First-principles data

[HSE06] YNbSe4 (space group C2/c): calculated smallest valence-to-conduction band gap at the same k-point = 0.683 eV
[PBEsol] RhLiSe2 (space group No. 160): calculated smallest valence-to-conduction band gap at the same k-point = 0.867 eV
[TM] Sn2RbCsO3 (space group No. 5): calculated smallest valence-to-conduction band gap at the same k-point = 1.440 eV
[TASK] ordered ZnS0.25Se0.75 (space group No. 8): calculated smallest valence-to-conduction band gap at the same k-point = 3.050 eV
[HISS] ScFClI (space group R3m): calculated smallest valence-to-conduction band gap at the same k-point = 2.890 eV
[evGW@r2SCAN] AlGaS2Se (space group No. 8), ε_[010] = +1.2%, uniaxial: calculated smallest valence-to-conduction band gap at the same k-point = 3.904 eV
[r2SCAN] CaO2 (space group No. 63), +1.5% (001) biaxial strain: calculated smallest valence-to-conduction band gap at the same k-point = 3.273 eV
[HSE06] PbZnP2 (space group No. 115): calculated smallest valence-to-conduction band gap at the same k-point = 0.325 eV
[TPSSh] Ca4N2ClI (space group P-6m2), at 8 GPa: calculated smallest valence-to-conduction band gap at the same k-point = 3.110 eV
[r2SCAN] ordered Hg0.2Zn0.8S0.8Se0.2 (space group No. 160): calculated smallest valence-to-conduction band gap at the same k-point = 0.654 eV
[r2SCAN+D3(BJ)-ATM] TaRb2FrO4 (space group No. 121): calculated smallest valence-to-conduction band gap at the same k-point = 4.004 eV
[mTASK] LuCuSnS3 (space group P21/m): calculated smallest valence-to-conduction band gap at the same k-point = 2.502 eV
[PBEsol+D3(BJ)] ordered InTeBr0.5I0.5 (space group No. 8): calculated smallest valence-to-conduction band gap at the same k-point = 1.232 eV
[HSE06] 8H-SiC (space group No. 186), ε_[0001] = +1.5%, uniaxial: calculated smallest valence-to-conduction band gap at the same k-point = 3.873 eV [experiment: unstrained SiC (cubic, F-43m): smallest direct gap = 6.0 eV (300 K)]
[r2SCANh] InGaN2 (space group R-3m), +1.6% biaxial strain in the (10-10) plane: calculated smallest valence-to-conduction band gap at the same k-point = 1.688 eV [experiment: In0.5Ga0.5N (alloy, wurtzite, P63mc): band gap = 1.75 eV (film, 295 K, optical absorption)]
[PBEsol] ferroelectric orthorhombic HfO2, at 5 GPa: calculated smallest valence-to-conduction band gap at the same k-point = 4.590 eV [experiment: HfO2 (monoclinic, P21/c) at ambient pressure: smallest direct gap = 5.61 eV (powder, 300 K, diffuse reflectance)]
[WC] Be2CdHgSe4 (space group I-4): calculated smallest valence-to-conduction band gap at the same k-point = 1.229 eV
[HSE06] AlInZnS4 (space group No. 82), +3% (100) biaxial strain: calculated smallest valence-to-conduction band gap at the same k-point = 3.126 eV, energy relative to the unstrained structure = 7.562 meV atom⁻¹, average of the two in-plane principal stresses (tension taken as positive) = 1.701 GPa
[PBEsol] In2Te5 (space group I4/m): calculated smallest valence-to-conduction band gap at the same k-point = 0.838 eV
[HSE06] In6NP5 (space group No. 25): calculated smallest valence-to-conduction band gap at the same k-point = 0.418 eV
[HSE06] La2Ba2O5 (space group No. 12): calculated smallest valence-to-conduction band gap at the same k-point = 4.373 eV, hole effective mass mh* harmonically averaged over directions = 1.210 m₀
[MN15] Cd6SSeTe4 (space group No. 156): calculated smallest valence-to-conduction band gap at the same k-point = 2.010 eV
[r2SCAN+D3(BJ)] ZnSc2SiO6 (space group No. 146): calculated smallest valence-to-conduction band gap at the same k-point = 5.160 eV
[r2SCAN] hexagonal Al2SrO4 (space group No. 182), fixed BaAl2O4 cell: calculated smallest valence-to-conduction band gap at the same k-point = 4.110 eV [experiment: unstrained Al2SrO4 (P21): optical gap = 6.5 eV (onset of fundamental absorption in VUV spectra)]
[SCAN] WInN3 (space group No. 161): calculated smallest valence-to-conduction band gap at the same k-point = 2.315 eV
[HSE06] rock-salt ZnO (space group Fm-3m), -1% uniaxial strain along [001]: calculated smallest valence-to-conduction band gap at the same k-point = 3.913 eV, energy relative to the unstrained structure = 0.443 meV atom⁻¹, uniaxial normal stress (compression negative) = -1.470 GPa [experiment: unstrained ZnO (P63mc): band gap = 3.3 eV (298 K)]
[HSE06] HgLiFrS2 (space group No. 119): calculated smallest valence-to-conduction band gap at the same k-point = 2.033 eV
[HISS+SOC] NbSbP2O10 (space group No. 99): calculated smallest valence-to-conduction band gap at the same k-point = 4.442 eV
[HSE06] Pb2Tl2S3 (space group No. 12), +1% (001) biaxial strain: calculated smallest valence-to-conduction band gap at the same k-point = 1.312 eV
[PBEsol] ordered Ga0.5Al0.5N (space group No. 59): calculated smallest valence-to-conduction band gap at the same k-point = 2.393 eV
[HSE06] BiTlF6 (space group R-3), +2.4% biaxial strain in the (10-10) plane, other dimensions held: calculated smallest valence-to-conduction band gap at the same k-point = 4.246 eV
[r2SCAN] TlAsF6 (space group No. 148), +1.5% (11-20) biaxial strain: calculated smallest valence-to-conduction band gap at the same k-point = 5.622 eV